When Sc6Zn5Si [Cmmm, No. 65] is calculated with PET-MAD-S 1.6 (machine-learned potential), the volume is 18.3 A^3/atom.

When PbHgSe2 [C2/m, No. 12] is calculated with WC, the volume is 25.7 A^3/atom.

When Hf2Zr3N4 [P-3m1, No. 164] (pressure: 12 GPa) is calculated with r2SCAN, the volume is 12.6 A^3/atom.

When Bi8Te3 [R-3m, No. 166] (pressure: 4 GPa) is calculated with PET-OMAD-S (machine-learned potential), the volume is 31.2 A^3/atom.

When palladium(II) metaarsenate (PdAs2O6) [P-31m, No. 162] (-0.5% isotropic strain within the (10-10) plane) is calculated with r2SCAN, the volume is 10.5 A^3/atom.

We ran PBEsol on Au3BiTe4 [C2/m, No. 12] and found that its volume is 26.2 A^3/atom.

We ran revTPSS on HgTe [P63/mmc] (at 4 GPa) and found that its volume is 31.6 A^3/atom. Measurements on HgTe (F-43m) at ambient pressure find a volume of 34.01 Å³/atom (diffraction).

We ran rev-vdW-DF2 on HfPtS3Te [P3m1, No. 156] and found that its volume is 22.8 A^3/atom.

When PtAl [P6_3/mmc, No. 194] is calculated with PET-OMat-S (machine-learned potential), the volume is 17.0 A^3/atom.

We ran HSE06 on ordered Cd0.5Zn0.5Se0.5Te0.5 [R3m, No. 160] and found that its volume is 29.0 A^3/atom.

When AlBiS [Cmc21] (-1% biaxial strain in the (001) plane) is calculated with MACE-MPA-0 (machine-learned potential), the volume is 27.6 A^3/atom.

We ran optB88-vdW on ordered Ga0.5In0.5P0.5As0.5 [P222_1, No. 17] and found that its volume is 25.5 A^3/atom.

When CsOsF6 [R-3m] (+0.5% uniaxial strain along [1-100]) is calculated with SevenNet-l3i5 (machine-learned potential), the volume is 19.2 A^3/atom.

We ran HSE06 on Pt7Al [Fm-3m, No. 225] (pressure: 2 GPa) and found that its volume is 14.8 A^3/atom.

When Pb2ZnO2Cl2 [C2/m, No. 12] (+1.5% isotropic strain within the (001) plane) is calculated with r2SCAN+rVV10, the volume is 20.1 A^3/atom.

We ran r2SCAN on ordered BaSe0.8Te0.2 [I4/m, No. 87] and found that its volume is 38.2 A^3/atom.

We ran PET-OMat-S (machine-learned potential) on Fe3Sn4 [C2/m] (at 4.5 GPa) and found that its volume is 17.9 A^3/atom.

When Al2WO6 [P-31m, No. 162] is calculated with WC, the volume is 9.4 A^3/atom.

When In2AlPN4 [Pm, No. 6] is calculated with PET-MAD-S 1.6 (machine-learned potential), the volume is 13.9 A^3/atom.

We ran PET-OMat-S (machine-learned potential) on BaFeS2O8 [P-3m1, No. 164] (uniaxial strain ∥ [0001]: +0.75%) and found that its volume is 15.2 A^3/atom.

When Sn4Ge2STe5 [P3m1, No. 156] is calculated with r2SCAN, the volume is 29.9 A^3/atom.

We ran PBEsol on Ca2NiPdO6 [R-3, No. 148] (R-3 ordered phase, 100% dissimilar pairs) and found that its volume is 11.8 A^3/atom.

We ran HSE06 on C14H18Br2At2N2 [P-1, No. 2] (uniaxial strain ∥ [100]: +1.5%) and found that its volume is 15.4 A^3/atom.

When Ti6Bi2O [C2/m] is calculated with PBEsol, the volume is 16.9 A^3/atom.